Calculated properties

We ran r2SCAN on fluorite-type NiSi₂ and found that its average volume per atom is 13.0 Å³/atom. Experiment gives it a volume of 13.17 Å³/atom (diffraction).
We ran SevenNet-0 (machine-learned potential) on MgZnO₂ [Cm, #8] (+1.5% uniaxial deformation along [001]) and found that its average volume per atom is 12.4 Å³/atom.